First-principles data

Formula  Symmetry  System  lab value  Theory  Remark  Result
YTi2InC  P4/mmm  -  -  PET-OMat-S (machine-learned potential)  -  G_VRH 78.85 GPa; Hill-averaged Young's modulus 191.7 GPa; C11 247.1 GPa; C12 76.88 GPa; C13 35.45 GPa; C33 227.2 GPa
HfRuCuSi2  I-4m2, #119  ε_biax = +1.5% in the (001) plane  -  r²SCAN  -  V/N 14.7 Å³ per atom
Zr3Ir6FeCo2  C2/m  -  -  PBEsol+DMFT  not the ground state  maximum long-time d-shell magnetic moment in the paramagnetic phase 1.853 Bohr magnetons; maximum equal-time d-shell moment 2.345 Bohr magnetons; m*/m_band 2.293
Nb2PdSi2  Immm, #71  -  -  HSE  -  V/N 15.1 Å³ per atom
TiTaHfRu3  P3m1  -  -  HSE  -  N(E) within ~0.2 eV of EF 0.341 states/eV per atom
ordered Ge0.125Si0.875  P-4m2, #115  ε_biax = +4.5% in the (001) plane  -  HSE  -  calculated smallest direct gap 0.589 eV
NiAgPb4  P4/mmm  -  -  r²SCAN  -  N(E) within ~0.2 eV of EF 0.508 states/eV per atom
CaLaNi  Cmcm, #63  -  -  vdW-DF-cx  -  N(E) within ~0.2 eV of EF 0.890 states/eV per atom
Cu3Sn  Pm-3m  -  Cu3Sn (phase not stated): formation enthalpy -30.1 kJ/mol  r²SCAN  -  E_form 0.07 eV atom⁻¹
AuGaTe2  I-42d, #122  uniaxial strain ∥ [110]: +3.6%  -  LDA  -  lowest q = 0 optical phonon frequency ν_opt (minus sign if imaginary) 18.45 1/cm
Cu2CdSnSeSTe2  Cm, #8  -  -  HSE  doubtful  calculated band gap 0.52 eV
NbRuBi  F-43m, #216  -  -  GGA-PBEsol  -  V/N 20.2 Å³ per atom
D019 WCo3  P63/mmc  -1% biaxial strain in the (0001) plane  -  HSE  -  calculated band gap 0.00 eV
γ-CuI  -  -  highest zone-centre phonon 126 cm⁻¹ (300 K, inelastic neutron scattering)  GGA-PBEsol  without LO-TO splitting  top zone-centre optical mode 146 1/cm
YPd2CuGa2  P-3m1  -  -  r²SCAN-L  -  V/N 17.2 Å³ per atom
Ag2LuBiTe4  P2/m, #10  -  -  GGA-PBEsol  -  V/N 27.6 Å³ per atom
B1 SrO  -  uniaxial strain ∥ [111]: -0.8%  unstrained SrO (Fm-3m): electronic permittivity 3.5, refractive index 1.802 (long-wavelength limit, n infinity)  r²SCAN+D4  -  lowest q = 0 optical phonon frequency ν_opt (minus sign if imaginary) 218.4 1/cm; mean electronic dielectric constant ε∞ 3.522; mean long-wavelength refractive index 1.877; birefringence n∥ − n⊥ relative to the optic axis -0.004
TaNbCuAl3  R3m  -  -  GGA-PBEsol  without LO-TO splitting  top zone-centre optical mode 547 1/cm
HgZn3Se2Te2  R3m  +1% uniaxial strain along [1-100]  -  r²SCAN  doubtful: the gap is so narrow that the bands may be crossed or inverted  calculated smallest direct gap 0.021 eV
In4SnGeS2  I-4, #82  -  -  HSE  -  me* 0.04 m_e
MgNi2AsP  Fmm2  -  -  HSE12  -  N(E) within ~0.4 eV of EF 0.278 states/eV per atom
NiAs-type ScTe  P63/mmc, #194  uniaxial strain ∥ [11-20]: -1.5%  -  r²SCAN  -  V/N 25.5 Å³ per atom
CdHg2S3  Cc, #9  -  -  r²SCAN  -  directionally averaged hole effective mass (harmonic mean) 0.126 m_e
NbIrGa  P-62m, #189  -  -  vdW-DF-C09  doubtful: it includes the strain energy of another functional's geometry  E_form -0.56 eV atom⁻¹
SrCa2As2  P-3m1, #164  ε_biax = +1.2% in the (0001) plane  -  mBEEF  -  elastic strain energy 2.077 meV per atom; ⟨σ∥⟩ (tension positive) 0.904 GPa
Pd6In3Hf2Ga  Cmmm, #65  -  -  HSE12s  -  N(E) within ~0.4 eV of EF 0.281 states/eV per atom
Fr2Na3I3Cl2  Cm  -  -  r²SCAN  -  E_form -1.82 eV atom⁻¹
ordered Mg0.5Cd0.5S  R3m, #160  ε_biax = +0.75% in the (0001) plane  -  CHGNet 0.3.0 (machine-learned potential)  -  V/N 24.9 Å³ per atom
Mn2CoGe  F-43m, #216  ε_biax = -2% in the (001) plane  unstrained Mn2CoGe (F-43m): saturation moment per atom 0.7475 μB (polycrystal, 5 K, SQUID)  r²SCAN  doubtful: the run may have ended in a false, metastable or unconverged electronic or spin state  net spin moment 2.22 Bohr magnetons per atom
alpha-GeTe  R3m  -2.4% biaxial strain in the (10-10) plane  -  HSE  -  calculated smallest direct gap 1.056 eV
Bi3AsSe6  R3m, #160  ε_biax = +2% in the (0001) plane  -  rVV10  -  V/N 28.9 Å³ per atom
In4GaP2Sb3  R3m, #160  -  -  SevenNet-l3i5+D3(BJ) (machine-learned potential)  without LO-TO splitting  top zone-centre optical mode 358 1/cm